First-principles data

Compound	Space group	Case	Method	Remark	Result	experiment
KNaZn2F6	Fm-3m	+3% uniaxial strain along [001], other dimensions held	LAK	doubtful	m$_h$* (harmonic average over directions) 1.162 mₑ	-
BaO$_6$SrTiZr	Pmm2	-	GGA-PBEsol	doubtful: the result may have an error that comes from the set-up or the analysis	electron effective mass m* 0.62 mₑ	-
In$_6$Se$_7$	P2$_1$/m	(001) in-plane biaxial strain of +2.4%	r²SCANh	doubtful	calculated energy band gap 0.8 eV	unstrained In6Se7 (P21/m): band gap 0.77 eV (20 K, microtransmittance)
NbFeSb	F-43m	-	PBE+U	-	B$_0$ 167 GPa	-
Mo$_4$S$_5$Te$_3$	Cm	(100) in-plane biaxial strain of -1.5%	HSE06@PBE	-	calculated energy band gap 0.8 eV	-
Se$_6$Sn$_2$Ti	-	freestanding sheet, uniaxially strained by +3% along a shortest lattice vector, transverse dimensions unchanged	PET-OMat-S+D3(BJ) (machine-learned potential)	-	strain energy per atom 6.336 meV/atom; uniaxial membrane stress (negative in compression) 1.616 N/m	-
Nb4S5Se3	P3m1	+1% biaxial strain in the (0001) plane	rev-vdW-DF2	doubtful	average DOS within approximately ±0.4 eV of the Fermi level 0.706 states/eV per atom	-
NaCl-type cerium antimonide	-	(001) in-plane biaxial strain of -1%	DFT-LDA	-	magnetic moment 0.5 μ_B/atom	unstrained CeSb (field-aligned paramagnetic phase above the 1/3 plateau, Fm-3m): saturation moment per atom 1 μB (single crystal, SQUID magnetometry)
Ge$_2$Na	P$\bar{3}$m1	-	GGA-PBEsol	without LO-TO splitting	maximum zone-center phonon frequency (no LO-TO splitting) 252 1/cm	-
CNTi$_2$	Cm	-	GGA-PBEsol	-	average DOS within approximately ±0.4 eV of the Fermi level 0.304 states/eV per atom	-
Cu$_7$In$_4$Pd	P$\bar{3}$m1	-	r²SCAN	-	D$_{calc}$ 9.307 g/cm3; average distance from each atom to its closest neighbor 2.631 angstrom; unit-cell edge length a 4.368 angstrom; lattice parameter c 10.91 angstrom; average distance from the Pd site to its 8 nearest neighbors 2.765 angstrom	-
Al$_2$GaIn$_3$N$_6$	P3m1	ε_[11$\bar{2}$0] = +0.8%, uniaxial	RPBE	-	calculated energy band gap 0.5 eV	-
Cu$_4$Nb$_2$TaTi	P4mm	16 GPa	LDA (VWN)	-	average DOS within approximately ±0.2 eV of the Fermi level 0.810 states/eV per atom	-
HfSi$_4$Ti$_3$	Pmmn	-	GGA-PBE	-	average DOS within approximately ±0.4 eV of the Fermi level 0.569 states/eV per atom	-
Ti2Sn2S7Se	P3m1	+1.6% uniaxial strain along [1-100]	PBE+D3(BJ)	-	calculated energy band gap 0.0 eV	-
tin monoselenide	-	freestanding sheet, biaxially strained in plane by -1%	HSE03	doubtful: the k-points may have missed a band edge, or a crossing of bands	CBM depth below vacuum 3.2 eV	-
BaMnNbP$_2$	I$\bar{4}$m2	-	SevenNet-0 (machine-learned potential)	-	G$_{VRH}$ 27.35 GPa; isotropic Young's modulus in the Voigt–Reuss–Hill (VRH) scheme 72.35 GPa; elastic stiffness c11 92.64 GPa; elastic stiffness c12 49.69 GPa; elastic stiffness c13 55.31 GPa; elastic stiffness c33 111.3 GPa	-
Mo$_2$Ni$_9$Ti	R3m	-	PET-OMat-S (machine-learned potential)	-	G$_{VRH}$ 80.12 GPa; isotropic Young's modulus in the Voigt–Reuss–Hill (VRH) scheme 213.1 GPa; elastic stiffness c11 335.7 GPa; elastic stiffness c12 164.0 GPa; elastic stiffness c13 135.7 GPa; elastic stiffness c33 335.7 GPa	-
alpha-alane (AlH$_3$)	-	-	HSE06@PBE	-	calculated smallest direct gap 3.809 eV	optical gap 3.72 eV (powder, UV-vis diffuse reflectance absorption edge)
lithium thioindate	Pmmm	-	GGA-PBE	-	E$_{form}$ -0.6 eV atom⁻¹	-
FeB-type TiSi	Pnma	-3.6% uniaxial strain along [100]	r²SCAN	-	average DOS within approximately ±0.2 eV of the Fermi level 0.262 states/eV per atom	-
HfSi$_2$Ta	Pmmm	-	GGA-PBEsol	-	D$_{calc}$ 10.67 g/cm3; average distance from each atom to its closest neighbor 2.639 angstrom; unit-cell edge length a 3.682 angstrom; b-axis length 3.781 angstrom; lattice parameter c 4.645 angstrom; average distance from the Hf site to its 12 nearest neighbors 2.866 angstrom	-
O$_6$Pb$_2$SnTi	P4mm	12 GPa	LAK	-	average volume per atom 13 Å^3/atom	-
Sr2SiCO6	R32	+2% biaxial strain in the (0001) plane	AM05	-	calculated energy band gap 3.3 eV	-